Computed values

With PBE, we obtain for HfZrO$_{4}$ in Cmmm (at 12 GPa) a computed smallest direct gap of 3.900 eV.
In the lab, AlP (zincblende, F-43m) at ambient pressure shows a smallest direct gap of 3.62 eV (298 K). With GW (G0W0 from PBE), we obtain for wurtzite AlP in P6$_{3}$mc (at 8 GPa) a computed smallest direct gap of 3.584 eV.
Calculations on YAl$_{4}$N$_{5}$ in I4/m with WC yield a computed smallest direct gap of 2.605 eV.
With r2SCAN, we obtain for HfZr$_{2}$TiO$_{8}$ in Pmm2 a computed smallest direct gap of 2.639 eV.
Experiment gives MgZnO2 (alloy, P63mc) a band gap of 4.5 eV (film). With PBE0@PBE, we obtain for MgZnO$_{2}$ in R$\bar{3}$m (+3% uniaxial strain parallel to [0001]) a computed smallest direct gap of 4.988 eV.
Experimentally, CdTe (F-43m) has a band gap of 1.5 eV (zinc blende). With HSE06, we obtain for zinc-blende CdTe in F$\bar{4}$3m a computed smallest direct gap of 1.451 eV.
Calculations on Hf$_{2}$ZrS$_{3}$Se$_{3}$ in P3m1 ((0001)-plane biaxial strain: -0.75%) with LDA (remark: doubtful: the gap is so narrow that the bands may be crossed or inverted) yield a computed smallest direct gap of 0.862 eV.
Calculations on ScGaN$_{2}$ in P4/mmm with HSEsol yield a computed smallest direct gap of 1.133 eV.
With GW (G0W0 from PBE), we obtain for BrF$_{3}$ in Cmc2$_{1}$ a computed smallest direct gap of 5.585 eV.
Calculations on Cd2VAsO7 in C2/m (+3.6% shear strain between [100] and [010]) with PBE yield a computed smallest direct gap of 2.913 eV.
Calculations on Ti$_{2}$GeSiO$_{8}$ in C2/m with HSEsol yield a computed smallest direct gap of 2.644 eV.
Calculations on tetragonal perovskite PbTiO$_{3}$ (-0.8% uniaxial strain parallel to [110]) with PBE yield a computed smallest direct gap of 2.400 eV.
Calculations on LiSbF$_{6}$ in R$\bar{3}$ with PBE+D3 yield a computed smallest direct gap of 5.130 eV.
In experiments on BAs (F-43m), the smallest direct gap is 4.12 eV (zinc blende, 300 K, spectroscopic ellipsometry). Calculations on cubic BAs with PBE0 yield a computed smallest direct gap of 4.829 eV.
With PBE+U, we obtain for Ta3VO10 in Pm a computed smallest direct gap of 1.776 eV.
Calculations on Ga7AlP3As5 in Cm (+3% uniaxial strain along [001]) with HSE06@PBE yield a computed smallest direct gap of 1.286 eV.